{"compound": "Te2Se", "system": "two-dimensional structure, 2L, θ = 180°, Te atop Te", "method": "PET-OMat-S+D3(BJ) (machine-learned potential)", "adhesion energy between the two layers [J/m^2]": 0.411}
{"compound": "USbSe", "space_group": "P4/nmm", "lab value": "saturation moment per atom = 0.56 μB (5 K, spontaneous moment from easy-axis magnetisation)", "method": "DFT-PBEsol", "total magnetic moment per atom [μ_B/atom]": 0.86}
{"compound": "YCd5", "space_group": "Cmmm, orthorhombic", "method": "DFT-r2SCAN", "volume [A^3/atom]": 22.8}
{"compound": "GaAlCu2Sr2N2", "space_group": "P4mm, tetragonal", "system": "superlattice period 1 + 1", "method": "mBEEF", "electronic density of states near the Fermi level (within about 0.4 eV) [states/eV per atom]": 0.294}
{"compound": "Pd8Co2PtFe", "space_group": "Pm, monoclinic", "method": "DFT-PBEsol", "average distance from Pd to its 12 nearest neighbors [angstrom]": 2.702}
{"compound": "Al2Ag3Cu3", "space_group": "Pmm2, orthorhombic", "system": "superlattice period 1 + 1", "method": "DFT-HSE06", "electronic density of states near the Fermi level (within about 0.4 eV) [states/eV per atom]": 0.268}
{"compound": "SnSiO4", "space_group": "Cmmm, orthorhombic", "method": "DFT-PBEsol", "directional harmonic mean hole mass ⟨1/mh*⟩⁻¹ [mₑ]": 1.338}
{"compound": "Ga2ZnCo4Fe", "space_group": "P4/mmm, tetragonal", "method": "HISS", "total magnetic moment per atom [μ_B/atom]": 1.14}
{"compound": "Ir2CaSrO6", "space_group": "Amm2, orthorhombic", "system": "superlattice period 1 + 1", "method": "DFT-r2SCAN", "formation energy [eV/atom]": -1.86}
{"compound": "LaYOs4", "space_group": "Pmma", "system": "2 + 2 superlattice", "method": "DFT-r2SCAN", "Debye temperature derived from elastic moduli [K]": 153.9}
{"compound": "Co3Ni", "space_group": "P4/mmm", "method": "DFT-PBEsol", "electronic density of states near the Fermi level (within about 0.4 eV) [states/eV per atom]": 1.121, "DOS spin polarization near EF [%]": -62.32, "largest local spin magnetic moment μ_spin [Bohr magnetons]": 1.675}
{"compound": "Pd2AlGa", "space_group": "P4/mmm", "system": "2 + 2 superlattice", "method": "DFT-r2SCAN", "bulk modulus B0 [GPa]": 161}
{"compound": "Co2Fe4SiGe", "space_group": "Pmn21, orthorhombic", "system": "superlattice period 2 + 2", "method": "PET-OMat-S (machine-learned potential)", "formation energy [eV/atom]": -0.27}
{"compound": "VTa2", "space_group": "P4/mmm, tetragonal", "method": "r2SCAN+D3(BJ)-ATM", "formation energy [eV/atom]": 0.03}
{"compound": "CdMgBeSSe2", "space_group": "Pmn21, orthorhombic", "system": "superlattice period 2 + 2", "method": "DFT-HSE06", "average distance from Cd to its 4 nearest neighbors [angstrom]": 2.594}
{"compound": "CdMgGe2P4", "space_group": "R3m, rhombohedral", "system": "superlattice period 1 + 1", "method": "DFT-r2SCAN", "volume [A^3/atom]": 22.8}
{"compound": "lutetium oxybromide (LuOBr)", "system": "two-dimensional structure, parallel bilayer, Br-on-Lu stacking", "method": "HISS+SOC", "theoretical smallest valence-to-conduction band gap at the same k-point [eV]": 5.546}
{"compound": "CdZnMg2SSe3", "space_group": "Cm, monoclinic", "system": "superlattice period 2 + 2", "method": "DFT-r2SCAN", "directional harmonic mean hole mass ⟨1/mh*⟩⁻¹ [mₑ]": 0.482}
{"compound": "NiCoW2", "space_group": "I4/mmm, tetragonal", "method": "DFT-PBEsol", "volume [A^3/atom]": 12.9}
{"compound": "VHf4", "space_group": "C2/m, monoclinic", "method": "PBEsol+DMFT", "highest long-lived on-site d-electron moment in the paramagnetic (PM) phase [Bohr magnetons]": 1.842, "largest instantaneous d-shell magnetic moment [Bohr magnetons]": 2.493}
{"compound": "Cr2Ti", "space_group": "Fd-3m, cubic", "method": "DFT-PBEsol", "VRH Poisson's ratio": 0.337, "isotropic aggregate VP [km/s]": 7.027, "polycrystalline transverse sound velocity [km/s]": 3.482, "Debye temperature derived from elastic moduli [K]": 495.2}
{"compound": "tetragonal germanium arsenide", "method": "DFT-r2SCAN", "volume [A^3/atom]": 20.4}
{"compound": "Rb2Sn2AsBi", "space_group": "P3m1, trigonal", "method": "LAK", "lowest photon energy hν with α ≥ 10 μm⁻¹ [eV]": 1.580, "power reflection coefficient at 589 nm [%]": 37.06, "index of refraction n for 589 nm light": 3.621, "k (589 nm)": 1.289, "index of refraction n for 193 nm light": 0.839, "k (193 nm)": 1.400}
{"compound": "Lu2La2Ge2O", "space_group": "I4/mmm, tetragonal", "method": "DFT-HSE06", "formation energy [eV/atom]": -1.53}
{"compound": "La2TeSO2", "space_group": "Aem2, orthorhombic", "system": "superlattice period 2 + 2", "method": "SevenNet-l3i5 (machine-learned potential)", "formation energy [eV/atom]": -2.55}
{"compound": "Au10CrTi", "space_group": "Pmma, orthorhombic", "system": "superlattice period 2 + 2", "method": "DFT-r2SCAN", "formation energy [eV/atom]": -0.12}
{"compound": "SnAlAg2Co4", "space_group": "P4/mmm, tetragonal", "system": "superlattice period 1 + 1", "method": "WC", "total magnetic moment per atom [μ_B/atom]": 0.45}
{"compound": "A15 IrV3", "method": "MACE-MPA-0 (machine-learned potential)", "formation energy [eV/atom]": -0.49}
{"compound": "tantalum disilicide (TaSi2)", "space_group": "Pnma, orthorhombic", "lab value": "TaSi2 (P6222): formation enthalpy = -0.403 eV/atom (298 K)", "method": "DFT-r2SCAN", "formation energy [eV/atom]": -0.36}
{"compound": "C49 hafnium digermanide", "lab value": "band gap = 0 eV (a metal, no gap)", "method": "BLYP", "theoretical band gap [eV]": 0.00}
{"compound": "CePt4", "space_group": "I4/mmm", "method": "optPBE-vdW", "power reflection coefficient at 589 nm [%]": 61.76, "index of refraction n for 589 nm light": 3.492, "k (589 nm)": 4.043, "index of refraction n for 193 nm light": 1.281, "k (193 nm)": 1.856}
{"compound": "RhMo", "space_group": "P4/mmm, tetragonal", "method": "DFT-r2SCAN", "formation energy [eV/atom]": -0.19}